DFT results

- BiTeCl (P6_3mc, hexagonal): rVV10 wavenumber of the lowest-lying optical phonon at the Brillouin zone centre (negative if imaginary) 20.80 1/cm
- Bi2Sb2SeTe5 (Cm): r²SCAN+D3(BJ) (remark: doubtful: it includes the strain energy of another functional's geometry) formation enthalpy -0.22 eV/atom
- ordered Si0.5Ge0.5 (Cm, monoclinic), +1.5% shear strain between [010] and [001]: r²SCAN calculated energy band gap 0.69 eV [expt.: Si0.5Ge0.5 (alloy, amorphous): optical gap 1.43 eV (film, hydrogenated a-Si,Ge:H, about 50 at.% Ge, magnetron sputtered, Tauc plot)]
- NbCa3CAs2 (P-6m2, hexagonal): PW91 (remark: doubtful: it includes the strain energy of another functional's geometry) formation enthalpy -0.40 eV/atom
- LiLaVAs2 (Pmmm), spins alternating (010) planes: GGA-PBEsol calculated energy band gap 0.00 eV
- VTaC2 (I41/amd), -1% uniaxial strain along [100]: GGA-PBEsol DOS within ~0.2 eV of E_F 0.489 states/eV per atom, energy relative to the unstrained structure 2.273 meV per atom, uniaxial normal stress (compression negative) -7.354 GPa
- CsCl-type CaHg (Pm-3m): SevenNet-l3i5 (machine-learned potential) formation enthalpy -0.56 eV/atom [expt.: formation enthalpy -114 kJ/mol (298 K, Knudsen effusion mass spectrometry)]
- AuSbTe2 (R3m, rhombohedral): GGA-PBE formation enthalpy 0.07 eV/atom
- ordered Mg0.4Zn0.6Se0.2Te0.8 (R3m, rhombohedral): mBJ calculated energy band gap 1.77 eV
- 3R-MoS2 (R3m, rhombohedral), +1.6% uniaxial strain along [11-20]: r²SCAN+rVV10 volume per atom 18.2 Å³/atom [expt.: unstrained MoS2 (R3m): volume 17.68 Å³/atom (diffraction)]
- NbHf3S8 (P2/m, monoclinic): LDA DOS within ~0.4 eV of E_F 0.254 states/eV per atom
- hcp Ag: GFN1-xTB (tight binding) ΔE vs. FCC 0.45 meV per atom